| Compound | Symmetry | experiment | Method | Remark | Calculated smallest direct band-gap energy Eg,dir [eV] |
|---|---|---|---|---|---|
| Zn2MoO4(SeO3) | P21 | - | revPBE | it relaxed far from the starting structure | 3.83 |
| B3 BeSe | - | smallest direct gap 5.5 eV (zincblende, direct gap at zone centre) | r2SCAN | - | 4.99 |
| Pb2V3O18Se5 | Pnma, No. 62 | - | r2SCANh | - | 3.19 |
| α-quartz GeO2 | P3121 | band gap 6.6 eV (hexagonal, quartz type) | HSE06 | - | 5.60 |
| scheelite-type MoPbO4 | - | - | HSE06 | - | 4.13 |
| CuLa3GeSe7 | P6_3, No. 173 | band gap 2.0 eV (hexagonal, approximate value) | optB88-vdW | - | 1.14 |
| FeV2O4 | Fd-3m | - | HSE06 | - | 2.17 |
| monoclinic HfO2 | P2_1/c, No. 14 | smallest direct gap 5.61 eV (monoclinic, powder, 300 K, diffuse reflectance) | optB88-vdW | - | 4.07 |